orthorhombic dicalcium ferrite [Pnma] by HSE06 => volume 12 Å³/atom [experiment: volume 12.46 Å³/atom (diffraction)]